DFT results

Q: What does DFT (PBE) give for YAl3O6 [C2/m, no. 12] ((001) plane strained biaxially by -1.2%)?
A: The theoretical minimum direct band gap is 4.606 eV.

Task: estimate the AM05 result for BaFCl [P4/nmm, no. 129] ((100) plane strained biaxially by -0.5%).
Answer: theoretical minimum direct band gap 5.815 eV

Q: What does r2SCAN meta-GGA give for ordered Ge0.75Si0.25 [P3m1, no. 156]?
A: The theoretical minimum direct band gap is 0.483 eV.

Q: What does DFT (PBEsol) give for ordered Rb0.75Na0.25MgF3 [Im-3m, no. 229] ((111) plane strained biaxially by +2.25%)?
A: The theoretical minimum direct band gap is 6.284 eV.

Task: estimate the DFT (PBEsol) result for Ga2AlP3 [P3m1, no. 156].
Answer: theoretical minimum direct band gap 1.454 eV

Task: estimate the DFT (PBE) result for ordered Mg0.75Zn0.25O [R3m, no. 160] ((0001) plane strained biaxially by -1%).
Answer: theoretical minimum direct band gap 2.363 eV

Q: What does DFT (PBE) give for Ta2O5 [I4/mmm] (at 2.5 GPa)?
A: The theoretical minimum direct band gap is 1.742 eV.
In experiments on Ta2O5 (Amm2) at ambient pressure, the band gap is 4.0 eV (powder, diffuse reflectance).

Task: estimate the DFT (PBEsol) result for In2BAlN4 [P3m1, no. 156].
Answer: theoretical minimum direct band gap 0.538 eV

Task: estimate the r2SCAN+D3(BJ) result for NaSr2LaTi4O12 [P-42m] (+1.6% biaxial strain in the (001) plane, other dimensions held).
Answer: theoretical minimum direct band gap 2.241 eV

Q: What does DFT (PBEsol) give for SnWO5 [Cc, no. 9] (at p = 4 GPa)?
A: The theoretical minimum direct band gap is 1.529 eV.

Q: What does GW (G0W0@LDA) give for MgZrO3 [P4mm] (on the lattice of MgTiO3)?
A: The theoretical minimum direct band gap is 4.030 eV.

Task: estimate the r2SCAN meta-GGA result for MgSnN2 [R3m] (remark: doubtful: the gap is so narrow that the bands may be crossed or inverted).
Answer: theoretical minimum direct band gap 0.025 eV
In experiments on MgSnN2 (alloy, Fm-3m), the band gap is 2.3 eV.

Task: estimate the PBEsol+U result for LuZn3PAs2 [P-6m2, no. 187] (-0.5% uniaxial deformation along [0001]).
Answer: theoretical minimum direct band gap 1.037 eV

Q: What does PBEsol0 give for Ga5ScN6 [R3, no. 146] (at the lattice parameters of Ga5AlN6)?
A: The theoretical minimum direct band gap is 4.587 eV.

Task: estimate the optB88-vdW result for ordered Sc0.8Al0.2N [R-3m, no. 166].
Answer: theoretical minimum direct band gap 1.365 eV

Task: estimate the vdW-DF-cx result for strontium lanthanum gallate [I4mm, no. 107] ((110) plane strained biaxially by +0.75%).
Answer: theoretical minimum direct band gap 3.525 eV